With PET-OMat-S (machine-learned potential), we obtain for tetragonal Hf₂RuNi in P4/mmm, no. 123 a bulk modulus K of 167 GPa.
Calculations on rhombohedral Al₅P₂As₂Sb in R3m, no. 160 (under an applied pressure of 1.5 GPa) with DFT-r2SCAN (remark: without LO-TO splitting) yield a maximum zone-center phonon frequency (no LO-TO splitting) of 463 cm-1.
Calculations on wolframite InTaO₄ (-0.5% isotropic strain within the (001) plane) with vdW-DF3-opt1 yield a strain energy of 0.690 meV per atom and an average of the two in-plane principal stresses (tension taken as positive) of -1.453 GPa.
With evGW0@PBEsol, we obtain for delafossite CuGaO₂ (+1% isotropic strain within the (10-10) plane) a calculated minimum direct band gap of 3.404 eV. When unstrained CuGaO2 (Pna21) is measured, the band gap is 1.47 eV (powder, diffuse reflectance absorption edge).
Calculations on InGaO₃ II (uniaxial [11-20] strain of -2.25%) with PET-OMat-S (machine-learned potential) yield a mean atomic volume of 11.9 Å³ per atom. Experiment gives unstrained InGaO3 (P63/mmc) a volume of 11.42 Å³/atom (diffraction).
With DFT-PBEsol, we obtain for tetragonal Al₃N₂As in I-4m2, no. 119 (at the lattice parameters of Ga₃N₂As) a DOS within ~0.2 eV of E_F of 0.130 states/eV per atom, an intraband plasma energy for polarisation parallel to the c axis of 1.277 eV, a directionally averaged resistivity–mean free path product of 51.62 10⁻¹⁶ Ω m² and an in-plane ρλ product of 39.15 10⁻¹⁶ Ω m².
With DFT-r2SCAN, we obtain for orthorhombic Ba₅Sb₄ in Cmce, no. 64 a ρ_calc of 5.205 g/cm3, a ⟨d_NN⟩ of 3.373 angstrom, a lattice parameter along the a axis of 17.93 angstrom, a cell length b of 9.115 angstrom, a lattice constant c of 9.162 angstrom and an average nearest-neighbor distance for antimony atoms of 3.201 angstrom. Experimentally, Ba5Sb4 (Cmce) has a = 17.749, b = 9.021, c = 9.059 Å (database entry's cell, on the paper's own axes). Experimentally, Ba5Sb4 (Gd5Si4 type, Pnma) has a density of 5.37 g/cm³ (X-ray density, X-ray diffraction).
With r2SCAN+D3(BJ)-ATM, we obtain for tetragonal AlP in P4₂/mnm, no. 136 a low-frequency dielectric constant of 9.3. As measured, AlP (zincblende, F-43m) has a static permittivity of 9.8 (298 K).
With DFT (LDA), we obtain for PtPdAg4 in Pmmm a DOS within ~0.2 eV of E_F of 0.300 states/eV per atom.
With DFT-HSE06, we obtain for hexagonal HfZrCGe in P-6m2, no. 187 a DOS within ~0.2 eV of E_F of 0.264 states/eV per atom.
With DFT-r2SCAN, we obtain for inverse Heusler Mn₂RuSn a net spin moment of 2.00 μB per atom.
Calculations on rhombohedral In₃ScO₆ in R-3, no. 148 (at the lattice parameters of Y₃ScO₆) with GW (G₀W₀@HSE06) yield a calculated minimum direct band gap of 3.360 eV.
Calculations on orthorhombic GaAlAsSb in Pmc2₁, no. 26 with DFT (LDA) (remark: doubtful: the gap is so narrow that the bands may be crossed or inverted) yield a calculated minimum direct band gap of 0.046 eV.
With DFT-r2SCAN, we obtain for cubic Mg₂Pt₆C in Fm-3m, no. 225 (at the lattice parameters of Mg₂Rh₆C) a ⟨d_NN⟩ of 2.183 angstrom and an average distance from the Pt site to its first coordination shell of 2.012 angstrom.
Calculations on antiperovskite Co3MgC in Pm-3m with PBEsol+DMFT yield a largest screened d-shell local moment in the paramagnetic phase of 0.353 Bohr magnetons, a largest instantaneous d-electron local moment of 1.423 Bohr magnetons and a quasiparticle mass enhancement 1/Z of 1.918.
Calculations on trigonal Ga₃Al₃P₂Sb₄ in P3m1, no. 156 with DFT-r2SCAN yield a formation energy from the elements of -0.29 eV per atom.
With DFT-r2SCAN, we obtain for rhombohedral In₂Ga₂AlAs₅ in R3m, no. 160 a mean atomic volume of 25.0 Å³ per atom.
With OFR2, we obtain for tetragonal BeAl₂SiN₄ in I-42m, no. 121 a mean atomic volume of 9.5 Å³ per atom.
With PET-OMat-S (machine-learned potential), we obtain for trigonal HfNbVN₃ in P312, no. 149 a polycrystalline shear modulus in the Voigt-Reuss-Hill approximation of 132.8 GPa, an E_VRH of 342.1 GPa, an elastic stiffness c11 of 387.4 GPa, an elastic stiffness c12 of 175.4 GPa, an elastic stiffness c13 of 191.8 GPa and an elastic stiffness c33 of 562.9 GPa.
Calculations on trigonal SbS in P-3m1, no. 164 (+2.25% [11-20]/[0001] shear strain) with rVV10 (remark: without LO-TO splitting) yield a maximum zone-center phonon frequency (no LO-TO splitting) of 256 cm-1.
With MACE-MPA-0 (machine-learned potential), we obtain for trigonal BaLaZn₂In₂ in P-3m1, no. 164 a Debye temperature from elastic wave velocities of 204.0 K.
With PET-OMAD-S (machine-learned potential), we obtain for trigonal Sn₂BO₃Br in P321, no. 150 (remark: without LO-TO splitting) a maximum zone-center phonon frequency (no LO-TO splitting) of 1183 cm-1.
Calculations on orthorhombic SnTi₂O in Cmmm, no. 65 with DFT (LDA) yield a mean atomic volume of 14.9 Å³ per atom.
Calculations on SnSi5N8 in Pm with AM05 yield a mean clamped-ion dielectric constant of 4.544 and an isotropically averaged refractive index n(λ → ∞) of 2.132.
With HSEsol, we obtain for tetragonal Na₂GeN₂ in I4/mmm, no. 139 (+0.75% isotropic strain within the (100) plane) a frequency of the lowest Γ-point optical mode (negative values denote imaginary frequencies) of 97.47 cm-1.
Calculations on orthorhombic Ba₆Sr₂MgCa₃ in Imm2, no. 44 with DFT-r2SCAN yield a largest Mg–ligand distance in the first coordination shell of 4.010 angstrom.
Calculations on rhombohedral Pd₃Si₂ in R-3m, no. 166 (under biaxial strain of +2.4% in the (0001) plane, other dimensions fixed) with BLYP yield a DOS within ~0.2 eV of E_F of 0.470 states/eV per atom.
With CHGNet 0.3.0+D3(BJ) (machine-learned potential), we obtain for α-Bi2O3 in P21/c (+0.8% biaxial strain in the (001) plane) (remark: doubtful: it relaxed to a cell whose proportions differ from the given one's by over 8%) a strain energy of 0.544 meV per atom and an average of the two in-plane principal stresses (tension taken as positive) of 0.678 GPa.
Calculations on tetragonal Ba₂In₂O₅ in P4/mmm, no. 123 with DFT-PBEsol yield a bulk modulus K of 105 GPa.
Calculations on rhombohedral MgGa₄P₄S in R3m, no. 160 with PET-MAD-S 1.6 (machine-learned potential) yield a mean atomic volume of 20.8 Å³ per atom.
Calculations on VTiCN in I41md with DFT-HSE06 yield a DOS within ~0.2 eV of E_F of 0.341 states/eV per atom.
Calculations on rhombohedral InGa₃AlSb₅ in R3m, no. 160 (under biaxial strain of +2% in the (0001) plane, other dimensions fixed) with GAM yield a frequency of the lowest Γ-point optical mode (negative values denote imaginary frequencies) of 31.03 cm-1.